Calculated properties

Ba$_{24}$HgHf$_5$O$_{36}$ (P1); r2SCAN0; volume per atom: 18.4 Å³ per atom
IrCuBe4 (F-43m), interstitial H; DFT (r2SCAN); binding energy of a single interstitial H atom: -0.76 eV; partial atomic volume of a single added H atom: 3.2 Å^3; change in total magnetic moment of the cell on adding one H atom: 0.00 μB
cubic SrGeO$_3$; hybrid DFT (HSE06); calculated minimum direct band gap: 2.85 eV; calculated band gap with SOC: 2.12 eV; vs measured: smallest direct gap 3.5 eV (cubic perovskite), band gap 2.7 eV (cubic perovskite)
TaSc$_2$N$_2$ (P4/nmm); DFT (r2SCAN); mass density: 7.59 g/cc; energy relative to competing phases: 105 meV per atom; crystal binding energy relative to isolated atoms: 6.76 eV atom⁻¹; DOS(E$_F$): 0.46 per eV per atom
Ga$_2$TeSe (R3m); r2SCAN+rVV10; mass density: 5.23 g/cc; energy relative to competing phases: 33 meV per atom; crystal binding energy relative to isolated atoms: 3.33 eV atom⁻¹
(211)-oriented Cu$_3$CaO$_4$ surface (Pm-3n); r2SCAN+U; ionization potential: 5.43 eV
VGaI$_2$Br (Cmcm); r2SCAN+rVV10; mass density: 5.05 g/cc; energy relative to competing phases: 84 meV per atom; crystal binding energy relative to isolated atoms: 3.16 eV atom⁻¹
AgV2O6 (P-1); r2SCAN+U+rVV10; modulus of rigidity (G): 15 GPa; Young's modulus of elasticity: 40 GPa